Simulation summary

crystal & symmetry & functional & remark & bulk modulus [GPa] & experiment \\
\hline
Ti$_{6}$Ga$_{2}$BC & Fm$\bar{3}$m & HSE06 hybrid DFT & - & 159 & - \\
ordered Sn$_{0.8}$Ge$_{0.2}$Te & R$\bar{3}$m & r2SCAN meta-GGA & - & 45 & Sn0.8Ge0.2Te (alloy, Fm-3m): bulk modulus 36.89 GPa (diamond-anvil synchrotron X-ray diffraction at room temperature) \\
Zr$_{2}$TiS$_{3}$H$_{3}$Br$_{3}$ & Cm & PET-OMat-S+D3(BJ) (machine-learned potential) & - & 50 & - \\
RuPdZn$_{2}$ & Fm$\bar{3}$m & DFT (PBEsol) & - & 190 & - \\
Sb2SeS3 & Cm & PET-MAD-S 1.6+D3(BJ) (machine-learned potential) & - & 26 & - \\
RhCu & P4/nmm & r2SCAN meta-GGA & - & 208 & - \\
IrGe$_{2}$ & Pnnm & PET-OMat-S (machine-learned potential) & - & 135 & - \\
CaCuPtSi$_{2}$ & I$\bar{4}$m2 & MACE-MPA-0 (machine-learned potential) & - & 102 & - \\
CaLaAuCu & F$\bar{4}$3m & r2SCAN meta-GGA & - & 60 & - \\
HfWCu & P4/nmm & HSE06 hybrid DFT & - & 178 & - \\
CaIrCu & Imma & PET-OMAD-S (machine-learned potential) & - & 122 & - \\
Zn2SiO4 & I-42m & PET-OMat-S+D3(BJ) (machine-learned potential) & - & 102 & - \\
Sc$_{2}$AlN$_{3}$ & C2/m & DFT (PBEsol) & - & 219 & - \\
AlGa3Sb2Bi2 & Fmm2 & MACE-MPA-0 (machine-learned potential) & - & 48 & - \\
SrHfPt & P4/nmm & SevenNet-l3i5 (machine-learned potential) & - & 59 & - \\
MgRhZn & Amm2 & HSE06 hybrid DFT & - & 116 & - \\
In$_{2}$AlAs$_{3}$ & P$\bar{3}$m1 & DFT (PBEsol) & - & 76 & - \\
Sr$_{2}$RuGaO$_{6}$ & Fm$\bar{3}$m & SevenNet-0 (machine-learned potential) & not the ground state & 147 & - \\
MgAl$_{2}$Se$_{4}$ & I$\bar{4}$ & PET-OMat-S (machine-learned potential) & - & 33 & - \\
CaLa$_{2}$ZrO$_{6}$ & R3 & MACE-MPA-0+D3(BJ) (machine-learned potential) & - & 110 & - \\
HfTiBS & P6$_{3}$mc & DFT (PBEsol) & - & 161 & - \\
In$_{4}$AlSbP$_{4}$ & Imm2 & PET-OMAD-S (machine-learned potential) & - & 62 & - \\
RhClIBr & C2 & rVV10 & - & 24 & - \\
Ba3Hf2ZrO9 & P-3m1 & DFT (PBEsol) & - & 167 & - \\
VTiGe$_{4}$ & C2/m & DFT (PBEsol) & - & 132 & - \\
ordered Sn$_{0.25}$Ge$_{0.125}$Si$_{0.625}$ & R3m & PET-OMat-S (machine-learned potential) & - & 64 & - \\
sodium zinc arsenate & I$\bar{4}$ & DFT (PBEsol) & - & 35 & - \\
AgY4Ga3 & P4/mmm & PET-OMat-S (machine-learned potential) & - & 63 & - \\
MgCu$_{4}$Tl & F$\bar{4}$3m & PET-OMat-S (machine-learned potential) & - & 83 & - \\
LaCo$_{2}$Si & R$\bar{3}$m & MACE-MPA-0 (machine-learned potential) & - & 82 & - \\
MgVRh2 & P4/mmm & DFT (PBEsol) & - & 155 & - \\
Sc$_{3}$In$_{2}$AlN$_{6}$ & P2/m & r2SCAN meta-GGA & - & 207 & - \\